Calculated properties

compound  symmetry  case  theory  remark  result  measured
InAl4N2P3  R3m, #160  -  LDA  -  lowest optical phonon at the zone centre (negative if imaginary) 58.64 cm⁻¹  -
PtAl4Si  P4/mmm, #123  -  r2SCAN  -  volume 17 Å³/atom  -
Ti3Zr3Au2  R32, #155  -  PBEsol  without LO-TO splitting  highest zone-center phonon frequency 279 cm-1  -
ScZrW4  F-43m  -2.25% biaxial strain in the (111) plane  PBEsol  without LO-TO splitting  highest zone-center phonon frequency 278 cm-1  -
In4P3Sb  Amm2, #38  +0.75% isotropic strain within the (100) plane  LDA  -  volume 27 Å³/atom  -
Cs3AuO  Pm-3m, #221  -  PBEsol  -  longitudinal speed of sound in a polycrystal 2.144 km/s; transverse speed of sound in a polycrystal 1.124 km/s; elastic Debye temperature 111.7 K  -
Cd3ZnSe4  I-42m, #121  -  optPBE-vdW  without LO-TO splitting  highest zone-center phonon frequency 191 cm-1  -
La2Ag3Ga  Cm, #8  -  vdW-DF2  doubtful  formation energy -0.4 eV/atom  -
Ga3AlPN3  Pm, #6  -  HISS  -  calculated smallest direct gap 1.384 eV  -
Mn2CdHgS3Se  Pm, #6  -  HSE06  not the ground state  lowest optical phonon at the zone centre (negative if imaginary) 30.60 cm⁻¹  -
SnSi3  Imm2  -  HSE06  -  calculated band gap 0.7 eV  -
MgCoNi2C  P4/mmm, #123  -  PET-OMat-S (machine-learned potential)  -  formation energy -0.1 eV/atom  -
Sc2InGaN4  Cmmm, #65  (100) biaxial strain, ε_∥ = +3.6%, ε_⊥ = 0  HSE06  -  calculated smallest direct gap 0.976 eV  -
GeO2  Pna2_1, #33  -  PET-OMAD-S (machine-learned potential)  -  shear modulus (Hill average) 20.24 GPa; Young's modulus (Hill average) 45.21 GPa; Poisson's ratio (Hill average) 0.117; longitudinal speed of sound in a polycrystal 3.543 km/s; transverse speed of sound in a polycrystal 2.334 km/s; elastic Debye temperature 304.5 K  GeO2 (amorphous): Poisson's ratio 0.21, longitudinal speed of sound 3.61 km/s (290 K), transverse speed of sound 2.21 km/s (290 K), Debye temperature 309 K (low-temperature limit); GeO2 (amorphous, glass): Young's modulus 43.3 GPa; GeO2 (rutile, P42/mnm): shear modulus 150.9 GPa (293 K, Hill average of single-crystal elastic constants, ultrasonic pulse)
wurtz-stannite Cu2CdSiSe4  -  [100]–[001] shear strain: +2.25%  HSE06  without LO-TO splitting  highest zone-center phonon frequency 428 cm-1  -
Mg2AlGa3O8  R-3m, #166  [11-20]–[1-100] shear strain: +1.5%  PBEsol  without LO-TO splitting  highest zone-center phonon frequency 693 cm-1  -
Cs2Rb2HFBr2  P2/m, #10  -  r2SCAN  doubtful  hole mass (harmonic mean over directions) 2.394 m_e  -
Ga5AlAs2Sb4  P3m1, #156  -  MACE-MPA-0 (machine-learned potential)  without LO-TO splitting  highest zone-center phonon frequency 297 cm-1  -
K2LiBi  Cmcm, #63  -  r2SCAN  -  mean electron effective mass 0.14 m_e  -
BCl  P4_2/nmc, #137  pressurized to 0.5 GPa  r²SCAN+D3(BJ)  -  volume 20 Å³/atom  BCl (P42/nmc) at ambient pressure: volume 22.29 Å³/atom (diffraction)
MgAl2HfN4  P2/m  -  HSE06  -  formation energy -1.4 eV/atom  -
Sc2IrCu  Fm-3m, #225  -  r2SCAN  without LO-TO splitting  highest zone-center phonon frequency 270 cm-1  -
SrMoSe4  I41/a  -  PBEsol  -  formation energy -0.7 eV/atom  -
AuAgSe4  P2/c  -  r2SCAN  -  bulk modulus 38 GPa  -
Sc2InTe2S2  C2/m  -  HSE06  doubtful: it relaxed to a cell whose proportions differ from the given one's by over 8%  calculated band gap 0.0 eV  -
HfNbMn2  P4/mmm, #123  -  r²SCAN+SOC  -  density of states within about 0.2 eV of the Fermi level 0.609 states/eV per atom; largest spin moment on one atom 0.591 μB; largest orbital moment on one atom, in size 0.018 μB  -
Ca4AsSeSCl  I-4m2, #119  under uniaxial strain of -0.5% in the [100] direction  PET-MAD-S 1.6 (machine-learned potential)  -  energy relative to the unstrained cell 0.193 meV/atom; uniaxial stress, positive in tension -0.520 GPa  -
LiVN2  I-42d, #122  -  LDA  -  hole mass (harmonic mean over directions) 1.266 m_e  -
GaAl3P2Sb2  R3m, #160  [11-20]–[1-100] shear strain: +3.6%  B3PW91  -  calculated band gap 0.7 eV  -
Ag5Sn  R32, #155  (10-10) biaxial strain, ε_∥ = +3.6%, ε_⊥ = 0  PBEsol  without LO-TO splitting  highest zone-center phonon frequency 131 cm-1  -
MgCd3SeTe3  R3m, #160  [11-20]–[0001] shear strain: +1.2%  PBEsol  -  calculated band gap 0.8 eV  -
Hf3NbCN3  Amm2, #38  -  PBEsol  -  density of states within about 0.2 eV of the Fermi level 0.312 states/eV per atom  -